DFT-PBE predicts that hexagonal Na$_2$O$_2$ [#189] has a lattice parameter along the a axis of 6.282 Å and a cell parameter along the c axis of 4.509 Å. In experiments on it, a = 6.208, c = 4.46 Å (diffraction).
RPBE predicts that Mn5Si3-type Zr$_5$Si$_3$ [#193] has a lattice parameter along the a axis of 8.044 Å and a cell parameter along the c axis of 5.615 Å. When it is measured, a = 7.89, c = 5.55 Å.